| Crystal | Space group | Case | Functional | Remark | Result | expt. |
|---|---|---|---|---|---|---|
| GaAl5P6 | Pmm2 | - | r2SCAN | - | lowest zone-center optical phonon frequency (negative if imaginary) 87.04 cm-1; orientationally averaged electronic relative permittivity εr,∞ 7.641; long-wavelength index of refraction (isotropic average) 2.764 | - |
| CdO2Sn | #99 | at the lattice parameters of SnMgO2 | PBE+D3(BJ) | - | hole effective mass (harmonic mean over directions) 1.070 m₀ | - |
| GaBP2 | P3m1 | -0.8% biaxial strain in the (0001) plane | PBEsol | without LO-TO splitting | highest Γ-point phonon frequency 710 cm-1 | - |
| Ca2O6TiZr | #123 | - | PBE | doubtful | me* 0.67 m₀ | - |
| KNi4Sn2 | I4/mcm | - | PBE | - | magnetization M 0.00 μB/atom | - |
| SiO2 (silica) | #56 | (100) biaxial strain, ε = +2% | r2SCAN | - | mean atomic volume 13.9 Å^3/atom | unstrained SiO2 (P3121): volume = 12.56 Å³/atom (diffraction) |
| NaLiTa2O6 | R32 | - | PBE | - | hole effective mass (harmonic mean over directions) 2.333 m₀ | - |
| ZrSiO4 (zirconium silicate) | #141 | - | PBE | - | calculated lowest direct band-gap energy E_dir 4.804 eV | - |
| O6Sr2TiZr | #38 | - | PBEsol | - | calculated bandgap 2.76 eV | - |
| CoNi2PdSi8 | #8 | (001) biaxial strain, ε = +1.6% | MACE-MPA-0 (machine-learned potential) | - | mean atomic volume 14.2 Å^3/atom | - |
| AuAlSe2 | P63/mmc | - | PBEsol+D3 | - | hole effective mass (harmonic mean over directions) 0.478 m₀; elastic stiffness c11 95.52 GPa; elastic stiffness c12 36.13 GPa; elastic stiffness c13 43.10 GPa; elastic stiffness c33 296.8 GPa | - |
| NaO2STa | #123 | (110) biaxial strain, ε = +1% | HSE06@PBE | - | calculated bandgap 2.53 eV | - |
| In3P2Sb | #44 | - | PBE | - | bulk elastic modulus 50 GPa | - |
| O8Si3Ti | #65 | at the lattice parameters of GeSi3O8 | r2SCAN | - | calculated bandgap 2.32 eV | - |
| NbMoAl10 | R-3 | -1% uniaxial strain along [0001] | PBE | - | density of states within about 0.4 eV of the Fermi energy 0.215 states/eV per atom | - |
| HfGeO4 | Pc | - | GW (G0W0@PBE) | - | calculated bandgap 5.84 eV | - |